With r2SCAN, we obtain for AgNbO3 [R3c] a calculated E_gap of 2.4 eV. Experimentally, AgNbO3 (perovskite) has a band gap of 2.8 eV. Calculations on rhombohedral SiP [#167] with TASK yield a calculated E_gap of 1.6 eV. In experiments on SiP (Cmc21), the band gap is 1.71 eV. With HSE06, we obtain for Sc2CO [Fd-3m] a calculated E_gap of 0.6 eV. Calculations on rhombohedral GaIrSe3 [#160] with DD-r2SCANH with spin-orbit coupling yield a calculated E_gap of 1.3 eV. Calculations on 1T-HfS2 [#164] with G0W0 with spin-orbit coupling yield a calculated E_gap of 2.2 eV. As measured, HfS2 (P-3m1) has a band gap of 1.96 eV. Calculations on rhombohedral CoGa [#166] with r2SCAN yield a calculated E_gap of 0.0 eV. Calculations on trigonal CaHfTeO6 [#149] with HSE06 yield a calculated E_gap of 4.6 eV. With r2SCAN+rVV10, we obtain for PdBi [P63/mmc] a calculated E_gap of 0.0 eV. When PdBi (orthorhombic, Cmc21) is measured, the band gap is 0 eV (a metal, no gap). Calculations on monoclinic As2SeS2 [#15] with DD-r2SCANH with spin-orbit coupling yield a calculated E_gap of 2.5 eV. In experiments on As2SeS2 (amorphous), the optical gap is 1.79 eV (298 K, glass; edge at 15% transmission, 0.178 cm thick (absorption about 8 cm-1), optical transmission). Calculations on tetragonal CaGeN2 [#92] with HSE06 yield a calculated E_gap of 4.1 eV. With HSE06, we obtain for monoclinic Bi3NbO7 [#4] a calculated E_gap of 3.5 eV. With HSE06, we obtain for rhombohedral HgTiO3 [#148] a calculated E_gap of 3.0 eV. Calculations on tetragonal Cu3BS4 [#121] with r2SCAN yield a calculated E_gap of 0.0 eV. Calculations on hexagonal Ba3Ir2O9 [#187] with HSE06 yield a calculated E_gap of 2.1 eV. With GW (G0W0 from r2SCAN), we obtain for tetragonal Nd2LuGa5O12 [#98] (remark: 4f levels left out) a calculated E_gap of 5.7 eV. Calculations on trigonal SrMg2P2 [#164] with r2SCAN yield a calculated E_gap of 1.8 eV.